{"formula": "La3In2Ga", "sg": "P-3m1", "case": "-0.75% uniaxial strain along [11-20]", "xc": "r2SCAN", "volume [Å³/atom]": 29.5}
{"formula": "ZrPdGe2", "sg": "P4/nmm", "xc": "SevenNet-l3i5 (machine-learned potential)", "volume [Å³/atom]": 17.6}
{"formula": "BaSrCa4P4", "sg": "C2/m", "xc": "PBEsol+D3(BJ)", "remark": "doubtful: it includes the strain energy of another functional's geometry", "energy of mixing from BaCa2P2 and SrCa2P2 in the P-3m1 structure [meV/atom]": 6.217}
{"formula": "L10 MnPd", "sg": "P4/mmm", "case": "ε = +3% along [001], all other strain components zero", "xc": "PBEsol", "net magnetic moment [μB/atom]": 0.00}
{"formula": "monoclinic BaPtSb2", "sg": "P2/m", "xc": "PBEsol", "bulk modulus [GPa]": 52}
{"formula": "rhombohedral bismuth scandium oxide (BiScO3)", "sg": "R3c", "case": "in the unit cell of BiGaO3", "xc": "DD-RSH-CAM", "calculated smallest direct gap [eV]": 4.825}
{"formula": "tetragonal Ca4SnP", "sg": "P4/mmm", "xc": "r2SCAN", "volume [Å³/atom]": 30.9}
{"formula": "tetragonal Ag2ZnPbS4", "sg": "I-4", "case": "-1.5% equibiaxial strain in (001)", "xc": "r²SCAN50", "calculated smallest direct gap [eV]": 3.058}
{"formula": "trigonal GaB2NP2", "sg": "P3m1", "xc": "PBEsol", "bulk modulus [GPa]": 167}
{"formula": "3R-copper aluminum dioxide", "case": "+3% equibiaxial strain in (10-10)", "xc": "r2SCAN", "lowest optical phonon at the zone centre (negative if imaginary) [cm⁻¹]": 159.0, "mean electronic relative permittivity": 5.246, "long-wavelength refractive index (mean over directions)": 2.290, "expt.": "unstrained CuAlO2 (R-3m): electronic permittivity = 3.6 (single crystal, along c, refractive index from interference fringes)"}
{"formula": "tetragonal AgCu", "sg": "P4/nmm", "xc": "HSE06", "density of states within about 0.2 eV of the Fermi level [states/eV per atom]": 0.229, "mean Fermi velocity [10⁵ m/s]": 11.89}
{"formula": "orthorhombic WIr", "sg": "Cmmm", "xc": "MS0", "density of states within about 0.2 eV of the Fermi level [states/eV per atom]": 0.677, "mean Fermi velocity [10⁵ m/s]": 4.621}